Computed values

According to r2SCAN, rhombohedral Ge4S2SeTe (R3m, No. 160) (ordering with R3m symmetry, 20% of pairs unlike) has a lattice constant a of 3.912 Å, a lattice constant c of 42.32 Å, a density of 4.985 g/cm³ and a mean distance to the nearest neighbour of 2.618 Å.

According to r2SCAN, tetragonal In5Ni2Zr (I4/mmm, No. 139) has a lattice constant a of 4.342 Å, a lattice constant c of 15.90 Å, a density of 8.673 g/cm³, a mean distance to the nearest neighbour of 2.734 Å, a shortest distance from In to its first shell of neighbours of 2.622 Å and a longest distance from In to its first shell of neighbours of 3.216 Å.

At the PBEsol level, trigonal NiCo7Pt2 (P3m1, No. 156) (external pressure of 20 GPa) shows a lattice constant a of 2.516 Å, a lattice constant c of 19.76 Å, a density of 13.21 g/cm³, a mean distance to the nearest neighbour of 2.386 Å and a mean distance from the Pt site to its 12 nearest neighbours of 2.553 Å.

According to r2SCAN+D3(BJ), Se2S (P21) (at 8 GPa) has a lattice constant a of 3.515 Å, a lattice constant b of 7.623 Å, a lattice constant c of 4.533 Å, a density of 5.194 g/cm³, a mean distance to the nearest neighbour of 2.307 Å and a shortest distance from Se to its first shell of neighbours of 2.214 Å.

At the r2SCAN level, orthorhombic Bi2Se3 (Pnma, No. 62) (+1.5% [010] uniaxial strain) shows a lattice constant a of 12.27 Å, a lattice constant b of 4.198 Å, a lattice constant c of 11.58 Å, a density of 7.295 g/cm³, a mean distance to the nearest neighbour of 2.772 Å and a shortest distance from Se to its first shell of neighbours of 2.712 Å. Experimentally, Bi2Se3 (Pnma) has a = 11.83, b = 4.09, c = 11.62 Å (diffraction, on the paper's own axes). Experimentally, unstrained Bi2Se3 (R-3m) has a density of 7.66 g/cm³.

According to PBEsol, orthorhombic Ga3Al3Mn2 (C222, No. 21) ((001) biaxial strain, ε = -1.2%) has a lattice constant a of 5.210 Å, a lattice constant b of 7.817 Å, a lattice constant c of 5.309 Å, a density of 6.144 g/cm³, a mean distance to the nearest neighbour of 2.605 Å and a shortest distance from Mn to its first shell of neighbours of 2.605 Å.

According to r2SCAN+D3(BJ), C31H16Br2N9 (P-1) (at 1.5 GPa) has a lattice constant a of 7.667 Å, a lattice constant b of 12.36 Å, a lattice constant c of 14.01 Å, a density of 1.784 g/cm³, a mean distance to the nearest neighbour of 1.189 Å and a shortest distance from H to its first shell of neighbours of 1.074 Å. Experiment gives C31H16Br2N9 (P-1) a = 8.036, b = 13.04, c = 14.207 Å (single crystal, 293 K, single-crystal X-ray diffraction, on the paper's own axes).

At the r2SCAN level, Mg2SnGeP4 (I-4) shows a lattice constant a of 5.819 Å, a lattice constant c of 11.08 Å, a density of 3.221 g/cm³ and a mean distance to the nearest neighbour of 2.409 Å.

At the r2SCAN level, orthorhombic Ga2In3As3Sb2 (Imm2, No. 44) shows a lattice constant a of 4.322 Å, a lattice constant b of 4.339 Å, a lattice constant c of 30.55 Å, a density of 5.519 g/cm³, a mean distance to the nearest neighbour of 2.615 Å and a shortest distance from Ga to its first shell of neighbours of 2.528 Å.

According to r2SCAN, rhombohedral AlIn6Sb7 (R3m, No. 160) (+2% [0001] uniaxial strain) has a lattice constant a of 4.581 Å, a lattice constant c of 80.37 Å, a density of 5.348 g/cm³, a mean distance to the nearest neighbour of 2.809 Å, a shortest distance from In to its first shell of neighbours of 2.831 Å and a longest distance from In to its first shell of neighbours of 2.877 Å.

According to HSE06, Sr2CoNbO6 (Fm-3m) has a lattice constant a of 7.746 Å, a density of 6.046 g/cm³ and a mean distance to the nearest neighbour of 2.081 Å.

According to HSE06, tetragonal ZnHgMg2S4 (I-42m, No. 121) has a lattice constant a of 5.691 Å, a lattice constant c of 11.20 Å, a density of 4.055 g/cm³, a mean distance to the nearest neighbour of 2.405 Å, a shortest distance from Hg to its first shell of neighbours of 2.565 Å and a longest distance from Hg to its first shell of neighbours of 2.565 Å.

According to r2SCAN, tetragonal Pt3RhSr2Si4 (P-4m2, No. 115) has a lattice constant a of 4.220 Å, a lattice constant c of 10.12 Å, a density of 8.991 g/cm³ and a mean distance to the nearest neighbour of 2.616 Å.

At the r2SCAN level, orthorhombic MnK2S2 (Ibam, No. 72) (+1.5% [100] uniaxial strain) shows a lattice constant a of 6.967 Å, a lattice constant b of 12.59 Å, a lattice constant c of 6.249 Å, a density of 2.390 g/cm³, a mean distance to the nearest neighbour of 2.731 Å and a shortest distance from S to its first shell of neighbours of 2.442 Å. As measured, MnK2S2 (Ibam) has a = 6.932, b = 12.636, c = 6.179 Å (diffraction, on the paper's own axes).

At the PBE+U level, hexagonal Sn3AlZr2Gd3 (P6_3/mcm, No. 193) shows a lattice constant a of 9.175 Å and a lattice constant c of 6.202 Å.

At the r2SCAN+D3(BJ) level, monoclinic C12F8N4S2 (C2/m, No. 12) (external pressure of 4.5 GPa) (remark: doubtful: the cell may not be fully relaxed) shows a lattice constant a of 9.796 Å, a lattice constant b of 5.529 Å, a lattice constant c of 10.08 Å, a density of 2.534 g/cm³, a mean distance to the nearest neighbour of 1.356 Å and a shortest distance from F to its first shell of neighbours of 1.296 Å.